Computed values

compound	space group	case	theory	remark	result	experimental value
TaMo₆Cr	No. 65	-	vdW-DF2	-	volume 17 Å³ per atom	-
Ge₃Sn₈C	No. 156	biaxially strained by -1.5% in the (0001) plane	hybrid DFT (HSE06)	-	density of states within about 0.4 eV of the Fermi level 0.099 states/eV per atom	-
Li₂WF₆	No. 149	-	DFT (r2SCAN)	doubtful: the average over energy may be far from the value at the Fermi level itself, and can even change the other way	density of states within about 0.4 eV of the Fermi level 0.843 states/eV per atom	-
CrCo₁₂Sn₃	No. 123	-	SevenNet-l3i5 (machine-learned potential)	-	shear modulus (Hill average) 54.95 GPa; Young's modulus (Hill average) 147.4 GPa; elastic constant C11 188.5 GPa; elastic constant C12 132.2 GPa; elastic constant C13 135.9 GPa; elastic constant C33 214.4 GPa	-
NbCoCu₄	No. 216	biaxially strained by -1.5% in the (001) plane	hybrid DFT (HSE06)	-	energy relative to the unstrained cell 5.740 meV/atom; mean in-plane stress, positive in tension -5.062 GPa	-
C8H5FN2O6	P-1	-	HSE06+D3(BJ)	doubtful: it includes the strain energy of another functional's geometry	formation energy -0.3 eV per atom	-
La₂FeTe	No. 166	-	SevenNet-l3i5 (machine-learned potential)	without LO-TO splitting	highest zone-center phonon frequency 118 cm⁻¹	-
BaIn₂O₄	No. 11	biaxially strained by +0.8% in the (100) plane	vdW-DF	-	computed smallest direct gap 2.335 eV	unstrained BaIn2O4 (monoclinic, P21/c): band gap 2.8 eV (powder, diffuse reflectance)
Ca₂IrO₄	No. 64	at 8 GPa	DFT (r2SCAN)	-	lattice constant a 12.30 Å; lattice constant b 5.258 Å; lattice constant c 5.266 Å; density 6.559 g/cm³; mean distance to the nearest neighbour 2.054 Å; mean distance from the Ir site to its 6 nearest neighbours 1.977 Å	-
Hg₃ZnSe₃Te	No. 25	-	MN12-SX	-	computed smallest direct gap 0.166 eV	-
Cu₂Al₃	No. 164	uniaxial strain ∥ [11̄00]: +0.8%	DFT (r2SCAN)	-	lattice constant a 4.119 Å; lattice constant c 4.987 Å; density 4.743 g/cm³; mean distance to the nearest neighbour 2.456 Å; shortest distance from Al to its first shell of neighbours 2.445 Å; longest distance from Al to its first shell of neighbours 2.972 Å	unstrained Cu2Al3 (τ3, P-3m1): a = 4.106, c = 5.094 Å
Hf4Fe4Au2Rh2AlIn3	Fmm2	-	DFT (r2SCAN)	-	formation energy -0.3 eV per atom	-
InGa₅BAs₇	No. 160	-	DFT (PBEsol)	-	formation energy -0.1 eV per atom	-
CoRu2	Cmcm	-	hybrid DFT (HSE06)	-	volume 12 Å³ per atom	-
VMoSe₃Te	No. 8	-	PBEsol+DMFT	-	computed band gap 0.0 eV	-
CsMoSeO₆	No. 149	-	DFT (LDA)	-	density of states within about 0.2 eV of the Fermi level 0.196 states/eV per atom	-
TiCrAl₆	No. 123	-	DFT (PBEsol)	-	formation energy -0.3 eV per atom	-
Li₆MoO₆	No. 148	-	hybrid DFT (HSE06)	-	bulk modulus 70 GPa	-
Zr8CoNiGa2	P422	-	MACE-MPA-0 (machine-learned potential)	-	bulk modulus 107 GPa	-
LaCr2Si2	I4/mmm	+0.8% uniaxial strain along [110]	MACE-MPA-0 (machine-learned potential)	-	energy relative to the unstrained cell 0.355 meV/atom; uniaxial stress, positive in tension 0.791 GPa	-
HfH₂S₂	No. 12	in the HfH₂Se₂ lattice	rev-vdW-DF2	doubtful	hole mass (harmonic mean over directions) 0.402 m_e	-
orthorhombic PdSn	-	uniaxial strain ∥ [010]: -0.8%	DFT (r2SCAN)	-	longest distance from Sn to its first shell of neighbours 2.822 Å; mean transverse strain 0.377 %	-
AgZrNO	No. 123	-	HSEsol	-	density of states within about 0.2 eV of the Fermi level 0.180 states/eV per atom; mean Fermi velocity 7.544 10⁵ m/s	-
CrTiCl₅	No. 71	-	hybrid DFT (HSE06)	doubtful	computed band gap 1.6 eV	-